Calculated properties

Q: What does r²SCAN give for Gd11ScAl20O48 (F222) (remark: the magnetic order is undecided)?
A: The total magnetic moment per atom is 0.09 Bohr magnetons per atom.

Q: What does r²SCAN give for Ca3Be2Si4 (P-62m)?
A: The theoretical density is 2.38 g/cm^3, the decomposition energy (negative if stable) is 5 meV atom⁻¹, the cohesive energy is 4.08 eV atom⁻¹ and the D(E_F) is 0.29 per eV per atom.

Q: What does r2SCAN+rVV10 give for Ga4SbP3 (Amm2)?
A: The theoretical density is 4.65 g/cm^3, the decomposition energy (negative if stable) is 69 meV atom⁻¹ and the cohesive energy is 3.56 eV atom⁻¹.

Task: estimate the r2SCAN+rVV10 result for delafossite LaCuO2.
Answer: bulk modulus K 111 GPa
Experimentally, it has a bulk modulus of 154 GPa (delafossite, rhombohedral, powder, high-pressure XRD).

Q: What does HSE give for spiroffite-type Co2Te3O8?
A: The calculated lowest direct bandgap is 3.72 eV.

Q: What does r2SCAN+rVV10 give for a neutral vacancy on the sulfur sublattice (V_S) in In3SbS6 (P2_1/m)?
A: The total magnetic moment difference (cell with one vacancy minus perfect cell) is 0.00 Bohr magnetons.

Q: What does r²SCAN give for the (110) Be7Cd8SnSi16As32 surface (I-4)?
A: The specific surface energy is 0.62 J m-2.

Task: estimate the r2SCAN+rVV10 result for BaBiO3 (Pm-3m).
Answer: theoretical density 7.93 g/cm^3, decomposition energy (negative if stable) 28 meV atom⁻¹, cohesive energy 4.71 eV atom⁻¹ and D(E_F) 0.16 per eV per atom
As measured, BaBiO3 (orthorhombic) has a density of 7.88 g/cm³.

Q: What does r²SCAN give for the (111) CaPd6Bi surface (P4/mmm)?
A: The specific surface energy is 1.20 J m-2.

Task: estimate the an optimally tuned hybrid (PBE-based, with a spin-orbit correction) result for ordered In0.75Ga0.25P (I-42m).
Answer: calculated lowest direct band gap minus fundamental band gap from the optimally tuned hybrid 0.00 eV

Q: What does r2SCAN+rVV10 give for LaAg(IO3)4 (Cc)?
A: The bulk modulus K is 46 GPa.

Task: estimate the r²SCAN result for Cd15TaO8Te8 (P1).
Answer: E_f -0.81 eV atom⁻¹

Task: estimate the r²SCAN result for the (100) Zr3TaO surface (Pm-3m).
Answer: specific surface energy 1.79 J m-2

Task: estimate the r2SCAN+D4 result for Sb2Te3 (P-3m1).
Answer: theoretical density 6.18 g/cm^3
In experiments on Sb2Te3 (R-3m), the density is 6.5 g/cm³ (300 K).

Task: estimate the HSE result for CdSnTeO6 (P312).
Answer: calculated lowest direct bandgap 3.76 eV, calculated electronic band gap E_g with SOC included 3.31 eV, theoretical density 6.47 g/cm^3 and decomposition energy (negative if stable) 22 meV atom⁻¹

Task: estimate the r2SCAN+rVV10 result for Cs4CaI6 (R-3c).
Answer: total magnetic moment per atom 0.00 Bohr magnetons per atom

Task: estimate the the study of adsorption in HSE06 (starting from r2SCAN's structures) result for the (10-12) surface of HfZr2C3 (P-3m1).
Answer: hydrogen adsorption energy calculated with the HSE06 hybrid functional -0.74 eV, OH adsorption energy (HSE06) 0.12 eV and HSE06-calculated ΔE_H* − ΔE_OH* -0.86 eV

Task: estimate the r²SCAN result for the (121) Co4Pt surface (I4/m).
Answer: specific surface energy 2.00 J m-2

Q: What does r2SCAN+rVV10 give for SnSb2Te4 (R-3m)?
A: The atomic volume is 32.9 A^3/atom.
When it is measured, the volume is 31.94 Å³/atom (diffraction).

Task: estimate the r2SCAN+rVV10 result for the (10-1) Ba2GeSe4 surface (P2_1/m).
Answer: E_vac − E_VBM 4.30 eV

Q: What does r2SCAN+rVV10 give for the (100) surface of Ca7Ga3N2 (Cmmm)?
A: The work function φ is 2.81 eV.

Task: estimate the r²SCAN result for Ba2PI (R-3m) (temperature: 300, carriers: electrons, doping: 19).
Answer: longitudinal elastic constant supplied to AMSET 48 GPa

Q: What does HSE give for Ga2VO4 (P4_122)?
A: The total magnetic moment per atom is 0.00 Bohr magnetons per atom.

Task: estimate the r²SCAN result for cristobalite-type BAsO4 (I-4).
Answer: bulk modulus K 58 GPa
In the lab, it shows a bulk modulus of 49 GPa (powder, high-pressure X-ray diffraction).

Task: estimate the r2SCAN, with HSE06's ε∞ result for GdVO4 (I41/a).
Answer: maximum zone-center phonon frequency with LO-TO splitting 930 cm^-1

Task: estimate the r²SCAN result for Cs2MoS4 (Pnma).
Answer: E_f -1.19 eV atom⁻¹

Task: estimate the G0W0@r2SCAN, before the exciton result for beta-ZrMo2O8.
Answer: calculated G₀W₀ quasiparticle gap (excitonic effects neglected) 4.88 eV

Task: estimate the r2SCAN+rVV10 result for RbTaWO6 (Imma).
Answer: theoretical density 6.57 g/cm^3, decomposition energy (negative if stable) 7 meV atom⁻¹ and cohesive energy 6.55 eV atom⁻¹

Q: What does r2SCAN, against HSE06's band edges give for a substitutional lithium impurity at the beryllium site (Li_Be) in MgBeSe2 (I-42d)?
A: The depth of the defect's deepest level from the nearer band edge is 0.77 eV and the dopant acceptor ionization energy E_A − E_V is 0.77 eV.

Q: What does r2SCANh give for ScGa15Al16As32 (I-42m)?
A: The calculated bandgap is 1.98 eV.

Q: What does r²SCAN give for the (010) surface of Cu2CdGeSe3S (Cm) (remark: on (010), next to Cd, Cu and Se)?
A: The energy of dissociatively adsorbed H2 with adjacent fragments, using the r²SCAN functional is 0.03 eV.

Q: What does G0W0@r2SCAN (with r2SCAN's spin-orbit coupling added) give for ordered Mg0.75Zn0.25Te (I-42m)?
A: The calculated direct bandgap E_g,dir (G0W0 with SOC) is 3.39 eV and the calculated offset of the smallest direct gap above the band gap in G0W0 with SOC is 0.00 eV.